Calculated properties

Crystal & Symmetry & System & Method & Remark & Result & measured \\
\hline
Mn5O8 & No. 12 & (001)-plane biaxial strain: -1% & DFT (PBEsol) & doubtful: this method may have relaxed the cell to another structure than the given one & largest on-site spin moment 3.876 μ_B; total energy per atom referenced to zero strain 1.711 meV atom⁻¹; ⟨σ_∥⟩ (tension positive) -2.424 GPa & unstrained Mn5O8 (C2/m): ordered moment 2.4 μB (for Mn, 9 K, neutron powder diffraction) \\
HfZr2MoO8 & No. 25 & - & DFT (PBE) & - & largest on-site spin moment 1.686 μ_B & - \\
EuGa2S2Se2 & No. 6 & (001) in-plane biaxial strain of +3%, no out-of-plane cell relaxation & DFT (PBE) & - & largest on-site spin moment 6.660 μ_B; total energy per atom referenced to zero strain 8.408 meV atom⁻¹; ⟨σ_∥⟩ (tension positive) 1.753 GPa & - \\
AgCrSe2 & No. 166 & - & DFT (PBE) & - & largest on-site spin moment 2.839 μ_B & AgCrSe2 (R3m): ordered moment 2.7 μB (for Cr, neutron diffraction) \\
LuFe2Ga2Al & No. 191 & - & DFT (PBE) & - & largest on-site spin moment 1.640 μ_B & - \\
RbK7Mn2O6 & C2/m & - & PBE+U & - & largest on-site spin moment 4.430 μ_B & - \\
KCrF3 & Pm-3m & - & DFT (PBEsol) & - & largest on-site spin moment 3.695 μ_B & KCrF3 (monoclinic perovskite (I112/m), C2/m): ordered moment 3.34 μB (for Cr, 10 K, neutron powder diffraction) \\
CdNiCl4 & No. 12 & -1.2% strain applied along the [010] axis & rVV10 & - & largest on-site spin moment 1.494 μ_B; total energy per atom referenced to zero strain 0.628 meV atom⁻¹; tension-positive uniaxial stress -0.750 GPa & - \\
cubic perovskite SrMnO3 & - & - & DFT (PBEsol) & not the ground state & largest on-site spin moment 2.604 μ_B; energy difference ΔE with respect to the P63/mmc phase 35.14 meV atom⁻¹ & ordered moment 2.6 μB (cubic, for Mn, 77 K) \\
LaNiRhGe2 & No. 129 & - & DFT (PBE) & - & largest on-site spin moment 0.000 μ_B & - \\
K2Ni3SnF12 & No. 166 & - & r2SCAN meta-GGA & - & largest on-site spin moment 1.760 μ_B & - \\
La2TiBiO6 & No. 146 & - & r2SCAN meta-GGA & - & largest on-site spin moment 0.113 μ_B & - \\
CrTi4NbN6 & No. 164 & +1% strain applied along the [0001] axis & HSE06 hybrid DFT & - & largest on-site spin moment 2.645 μ_B & - \\
EuCu4P12 & No. 204 & - & PBE+U & - & largest on-site spin moment 6.730 μ_B & - \\
CrAl3O6 & No. 146 & at a pressure of 6 GPa & SCAN & - & largest on-site spin moment 2.826 μ_B & - \\
Cs2Ru2Fe2O7 & No. 2 & - & r2SCAN meta-GGA & - & largest on-site spin moment 3.710 μ_B & - \\